DFT results

Crystal & Space group & Case & Theory & Remark & Volume [Å³/atom] & measured \\
\hline
Pt3In3Sn2 & Pmm2 & +1% biaxial strain in the (100) plane & MACE-MPA-0 (machine-learned potential) & - & 23 & - \\
TiSiO4 & F-43m & - & DFT (PBE) & - & 21 & - \\
cubic barium aluminum niobate & Fm-3m & - & PBE+D3(BJ) & - & 13 & - \\
Sr2GaTaN4 & P4mm & - & DFT (PBEsol) & - & 15 & - \\
GaP & R-3m & - & GFN1-xTB (tight binding) & - & 24 & GaP (F-43m): volume = 20.24 Å³/atom (diffraction) \\
orthorhombic palladium monosilicide & - & - & DFT (PBEsol) & - & 15 & volume = 14.51 Å³/atom (diffraction) \\
monoclinic VMnAg$_5$ & Cm & - & PET-OMat-S (machine-learned potential) & not the ground state & 17 & - \\
monoclinic SrAl$_6$HfO$_{12}$ & C2 & biaxial ε$_∥$ = +0.75%, (001) plane & DFT (PBE) & - & 13 & - \\
monoclinic Ga$_4$Al$_4$N$_5$P$_3$ & Pm & - & DFT (PBE) & - & 14 & - \\
tetragonal PbSnCdSe$_3$ & I4mm & - & PET-OMAD-S (machine-learned potential) & - & 26 & - \\
WMoS3Te & P3m1 & +1.6% biaxial strain in the (0001) plane & MACE-MPA-0+D3(BJ) (machine-learned potential) & - & 20 & - \\
orthorhombic HfGe$_3$O$_8$ & Cmmm & biaxial ε$_∥$ = -2.4%, (001) plane & PET-MAD-S 1.6 (machine-learned potential) & - & 10 & - \\
AlB5N6 & P-62m & at 0.5 GPa & PET-OMat-S+D3(BJ) (machine-learned potential) & - & 9 & - \\
Nb3Ta3PtAl & R3 & - & r2SCAN meta-GGA & - & 17 & - \\
HfZrO4 & P21/m & - & SevenNet-l3i5 (machine-learned potential) & - & 12 & - \\
orthorhombic Ti$_3$V$_2$N$_5$ & Immm & - & MACE-MPA-0 (machine-learned potential) & - & 9 & - \\
Ga2AlPAs2 & Imm2 & - & RPBE & - & 23 & - \\
Hf2ZrSnSe8 & P2/m & - & vdW-DF-C09 & - & 25 & - \\
hexagonal tin monocarbide & P6$_3$mc & P = 12 GPa & PET-OMat-S (machine-learned potential) & - & 15 & - \\
monoclinic Sr$_3$Hf$_3$Al$_{16}$ & C2/m & - & DFT (PBE) & - & 21 & - \\
ZnSe & Fm-3m & - & DFT (PBE) & - & 20 & ZnSe (F-43m): volume = 22.76 Å³/atom (diffraction) \\
rhombohedral Co$_3$Sn$_2$S$_2$ & R-3m & - & DFT (PBE) & - & 16 & volume = 15.54 Å³/atom (diffraction) \\
In5Ga3N8 & P-4 & - & PET-OMAD-S (machine-learned potential) & - & 14 & - \\
HgSiSb2 & R3m & - & MACE-MPA-0 (machine-learned potential) & - & 32 & - \\